DFT results

orthorhombic Sb$_{2}$WO$_{6}$ (space group Aea2) | HSE06@PBE | calculated VBM–CBM gap 2.30 eV; vs lab value: Sb2WO6 (P-1): band gap = 2.38 eV (nanostructure, UV-vis absorption edge of a suspension)
Ti4MoCN4 (space group Imm2), +0.75% uniaxial strain along [010] | GGA-PBE | calculated VBM–CBM gap 0.00 eV